Calculated properties

1. TaSn2Pt2Se10 (space group C2/m): MACE-MPA-0 (machine-learned potential) (remark: doubtful: it includes the strain energy of another functional's geometry) formation energy -0.41 eV per atom
2. Ruddlesden–Popper O7Sr3Ti2: DFT-HSE06 calculated band gap 3.41 eV; vs measured: band gap 3.14 eV (powder, UV-visible diffuse reflectance)
3. Cl6K2ScTl (space group R3, no. 146), R3 configuration, 30% heteroatomic pairs: PBE0-1/3 calculated band gap 6.47 eV
4. Al4BP5 (space group I-4m2): DFT-r2SCAN hole mass (harmonic mean over directions) 0.373 m_e
5. AuLaO2 (space group P2/c, no. 13): DFT-HSE06 volume 18.2 Å³ per atom
6. Ga2TeSe (space group P3m1): vdW-DF volume 31.9 Å³ per atom
7. MnNiCl6 (space group P-31m): DFT-PBEsol magnetic moment 0.62 μB per atom
8. BaHf2O6Pb (space group Fm-3m, no. 225): DFT (LDA) formation energy -3.37 eV per atom
9. Hg6S5Te (space group R3, no. 146): Stillinger-Weber (force field) elastic constant C44 19.75 GPa, Poisson's ratio (Hill average) 0.344, longitudinal speed of sound in a polycrystal 3.438 km/s, transverse speed of sound in a polycrystal 1.675 km/s, elastic Debye temperature 188.3 K
10. Al2N8Sc3Y3 (space group R3m, no. 160): DFT-HSE06 lattice constant a 3.220 Å, lattice constant c 62.61 Å, density 5.031 g/cm³, mean distance to the nearest neighbour 2.250 Å, shortest distance from N to its first shell of neighbours 2.167 Å, longest distance from N to its first shell of neighbours 2.361 Å
11. C10H10Cl2CdN6O2 (space group P-1, no. 2), under 2 GPa: PET-OMat-S+D3(BJ) (machine-learned potential) lowest optical phonon at the zone centre (negative if imaginary) 33.35 cm⁻¹
12. TaW5Mo4 (space group P4/mmm), +1.5% biaxial strain in the (001) plane: DFT-PBEsol reflectance at 589 nm 58.47 %, refractive index at 589 nm 3.860, extinction coefficient at 589 nm 3.683, refractive index at 193 nm 1.073, extinction coefficient at 193 nm 3.171
13. Ba2IrO6Pd (space group Fm-3m, no. 225): CHGNet 0.3.0 (machine-learned potential) lowest optical phonon at the zone centre (negative if imaginary) -152.8 cm⁻¹
14. PtSi2Ta2 (space group Immm, no. 71): DFT-r2SCAN formation energy -0.65 eV per atom
15. Hf6Ta (space group I4/mmm, no. 139): PET-MAD-S 1.6 (machine-learned potential) lowest optical phonon at the zone centre (negative if imaginary) 47.69 cm⁻¹
16. K2VCl3F (space group Immm), no spin: TM density of states within about 0.4 eV of the Fermi level 0.802 states/eV per atom